DFT results

Se (P21) / HSEsol / calculated min. direct gap 1.133 eV [experiment: Se (P3221): smallest direct gap = 1.95 eV (at an unstated temperature)]
Ge4SeTe3 (Pmc21), +3% biaxial strain in the (001) plane, other dimensions held / GW (G₀W₀@r²SCAN) / calculated min. direct gap 0.785 eV